First-principles data

compound  symmetry  system  measured  theory  calculated band gap [eV]
Zn3PI3  Pm  -1.2% uniaxial strain along [100]  -  HSE03  2.85
Sn$_2$Ge$_3$C  P3m1, No. 156  biaxially strained by +1.2% in the (10-10) plane  -  HSE06  0.00
HfZrGe$_2$O$_8$  I-4m2, No. 119  -  -  DD-r²SCANH  7.44
MgPtNiZn  I-4m2, No. 119  -  -  HSE12  0.00
BaPb$_3$O$_4$  I4mm, No. 107  uniaxial strain ∥ [100]: -0.75%  -  MN15  4.22
Y$_6$ZnGeN$_8$  P-42m, No. 111  -  -  GW (G0W0@HSE06)  1.46
MgPt$_3$Se$_8$  R-3m, No. 166  -  -  M06-SX  0.00
MgZn2O3  I4/mmm  -1.6% biaxial strain in the (001) plane  MgZn2O3 (alloy, P63mc): band gap 3.99 eV (film, optical transmission)  B1WC  3.04
CsK$_2$Rb$_2$F$_5$  C2/m, No. 12  uniaxial strain ∥ [001]: -2%  -  HSE06  7.70
In$_2$SSe$_2$  Cc, No. 9  -  -  optB88-vdW  0.89
HfZr$_3$Au$_8$  Immm, No. 71  -  -  OFR2  0.00
LaFeF$_6$  Fm-3m, No. 225  biaxially strained by -1.6% in the (110) plane  -  SCAN  2.58
WOI4  P-1  -  -  rVV10  0.00
PbSi$_2$Ge$_2$  Cm, No. 8  lattice fixed to that of SnSi$_2$Ge$_2$  -  HSE06  0.33
TaPd$_2$Al  Cmmm, No. 65  -  -  HSE06  0.00
LiMgTlO$_3$  Imm2, No. 44  -  -  ωB97X  6.70
HfSn$_2$PtS$_8$  C2/m, No. 12  biaxially strained by -3% in the (100) plane  -  LDA  0.55
IrSnSe  P2$_1$/c, No. 14  -  -  SOGGA11  0.47
CaLaRhNi  Amm2  -  -  PBEsol  0.00
SSeTeZn3  Cc  -  -  GW (G0W0@r²SCAN)  2.56
BaTaN$_3$  Cmcm, No. 63  -  -  HSE06  1.02
MgTiZnPt  F-43m  -  -  OFR2  0.00
Li$_2$SnN$_2$  P-3m1, No. 164  -  -  HSE06  3.20
CuNiO2  C2/m  -  CuNiO2 (phase not stated): band gap 2.4 eV (sol-gel film on p-Si)  PBEsol+U  0.00